Formula; System; Functional; DOS near EF (about ±0.2 eV) [states/eV per atom]; Mean Fermi speed [10⁵ m/s]; Unscreened plasma energy averaged over polarisation directions [eV]; ρ0λ averaged over transport directions [10⁻¹⁶ Ω m²]; measured
Al; under an applied pressure of 15 GPa; PBEsol; 0.346; 14.67; 12.38; 5.144; Al (Fm-3m) at ambient pressure: plasma energy = 14.98 eV, product of resistivity and mean free path = 7.6 10⁻¹⁶ Ω m² (single crystal, by Fuchs' model, residual resistivity against thickness)
fluorite-type Ga2Au; under an applied pressure of 5 GPa; PBEsol; 0.278; 11.54; 7.683; 10.83; -